[the study of a defect (r²SCAN+rVV10, against HSE06's band edges)] SnGe₃Te₄ (space group R3m), interstitial Cl atom (Clᵢ): defect's formation energy in mid-gap, under the growth that favours it = 1.18 eV, interstitial's formation energy in mid-gap, from its element = -0.42 eV
[DFT (r2SCAN)] Sr₂Cu₆As₅ (space group I4/mmm): volume = 17.9 Å³ per atom
[hybrid DFT (HSE06)] Ba2CaPd3O6 (space group Fmmm): calculated least direct gap = 3.15 eV
[the RPA on formation and cohesion (on r²SCAN's orbitals)] Ti₃SiN (space group Cmcm) (remark: from hcp Ti): formation energy by the RPA = -1.17 eV per atom
[r²SCAN+rVV10] CuIn₂Ga₂Sb₂PTe₂ (space group I4̄m2), neutral vacant Cu site (Va_Cu): change of the net moment by a vacancy = 0.00 μB
[DFT (r2SCAN)] HfZr₅Si₄ (space group P4/m): net magnetic moment = 0.00 μB per atom
[r²SCAN+rVV10] InAlBi₂ (space group P4̄m2): formation energy = 0.00 eV per atom
[G0W0 from r²SCAN] lutetium oxysulfide (space group P3̄m1): calculated band gap by G0W0 = 4.79 eV [experiment: optical gap = 4.48 eV (at an unstated temperature, by diffuse reflectance, on a powder)]
[DFT (r2SCAN)] Cr3GeC (space group Cmcm): largest atomic moment = 1.99 μB, magnetisation = 0.00 T, size of the spin polarisation at Fermi level = 0.00 %, lead of parallel spins over the best other order = -115 meV per magnetic atom
[r²SCAN+rVV10] Ba₄Hf₃O₁₀ (space group I4/mmm): shear modulus = 83 GPa, Young's modulus = 211 GPa
[DFT (r2SCAN)] Sc₆GeS₄ (space group C2/m): formation energy = -1.72 eV per atom
[DFT (r2SCAN)] ZrTi₂N₄(001) surface (space group Cmcm), different surface termination: surface energy = 1.96 J/m²
[r²SCAN+U] MnVO₄ (space group Cmcm): density = 3.92 g/cm³, energy above competing phases = 19 meV/atom
[PET-MAD corrected by r²SCAN, by classical dynamics] C49 zirconium disilicide, temperature: 1600: mean linear thermal expansion from 300 K to 1600 K in dynamics under a potential corrected by DFT = 11.4 10⁻⁶/K
[DFT (r2SCAN)] Ta5Co (space group Cmmm): bulk modulus = 202 GPa
[a hydrogen-like model (on r²SCAN+rVV10's band mass)] MgHg₃Se₄ (space group P4̄3m), interstitial Au atom (Auᵢ) (remark: a hydrogen-like estimate): defect's donor level, below the conduction-band bottom = 0.00 eV, defect's deepest level, from the nearer band edge = 0.00 eV